{"compound": "LiAg", "space_group": "P-6m2, hexagonal", "method": "DFT (r2SCAN)", "average volume per atom [Å3/atom]": 16.3, "measured": "LiAg (Pm-3m): volume 15.90 Å³/atom (diffraction)"}
{"compound": "Re(PO4)F", "space_group": "P-1, triclinic", "method": "r²SCAN+rVV10", "average volume per atom [Å3/atom]": 12.4}
{"compound": "NdP", "space_group": "Fm-3m", "method": "r²SCAN+rVV10", "average volume per atom [Å3/atom]": 25.6, "measured": "volume 22.93 Å³/atom (diffraction)"}
{"compound": "V2BrCl3", "space_group": "Pmmn, orthorhombic", "method": "r²SCAN+rVV10", "average volume per atom [Å3/atom]": 22.0}